Simulation summary

AgTe3I (Pmna) by r²SCAN+rVV10 → V/N 34.1 Å³ per atom [expt.: volume = 33.55 Å³/atom (diffraction)]
CaYAlO4 (I4mm) by HSE06 → calculated band gap 5.14 eV
CaThNb2O8 (C2) by HSE06 → calculated band gap 5.32 eV
Li2BeF4 (dilithium tetrafluoroberyllate) (Cmcm) by r²SCAN+rVV10 (remark: without LO-TO splitting) → ω_max(Γ) 885 cm-1
NaAuTe2 (P4/mbm) by r²SCAN+rVV10 → lowest zone-center optical phonon frequency -29 cm-1, highest optical phonon frequency for q → 0 including the nonanalytic term 186 cm-1
Zr2HCl4 (Pm) by r2SCAN → transport spin polarisation Pt (negative for minority spin) 0.0 %, lowest plasma frequency ωp along any direction 1.15 eV, maximum plasma frequency (r2SCAN) 2.33 eV, resistivity × mean free path (ρλ) 53.3 10⁻¹⁶ Ω m², ρλ figure of merit along the optimum axis 30.2 10⁻¹⁶ Ω m², product of bulk resistivity and mean free path along the least favourable axis 96.0 10⁻¹⁶ Ω m²
PbZrO3 (lead(II) zirconate) (Pnma) by r²SCAN+rVV10 → calculated density 8.22 g/cm^3, energy above the convex hull of competing phases 35 meV/atom, cohesive energy Ec 6.28 eV/atom [expt.: PbZrO3 (Pbam): density = 8.3 g/cm³]
S-MgCuAl2, wavelength: 532, thickness: 10 by PBEsol → minimum plasma frequency over polarization directions 5.50 eV, reflectance R at λ = 532 nm 72 %, −Re(ε)/Im(ε) at a wavelength of 532 nm 0.49, L* 87, a* (CIE 1976 L*a*b*) 0.00, b* value -6
TiO(SO4) (P4/n) by r²SCAN+rVV10 → calculated band gap 3.62 eV
LaRhH5 (Immm) by r²SCAN+rVV10 → maximum-to-median ratio of the three principal plasma frequencies 9.4
La2Cd3Sn3O12 (P1) by r²SCAN, averaged at 300 K → ⟨mh*⟩ 1.74 m_e
Ti-Mo-Zn compound Ti4Mo3Zn (P4/mmm) by r2SCAN → calculated band gap 0.00 eV
GaAl4Sb5O20 (Cmmm) by r2SCAN → V/N 10.3 Å³ per atom
LiBa2Fe2N3 (lithium barium iron nitride) (C2/c), gap: own, wavelength: 589, thickness: 500 by r²SCAN with independent particles and r²SCAN's gap, where absorption reaches 1 per μm (remark: by direct transitions alone, 0.11 eV above the indirect gap) → photon energy at which the absorption coefficient reaches 1 μm⁻¹ 0.82 eV
LiSCN (C2/m) by r²SCAN+rVV10 → V/N 15.0 Å³ per atom
Li3Lu2Te4 (lithium lutetium telluride) (R-3m) by r²SCAN+rVV10, for the best-conducting or the mean polarisation → lowest plasmon energy for the most conductive or the average polarisation 1.28 eV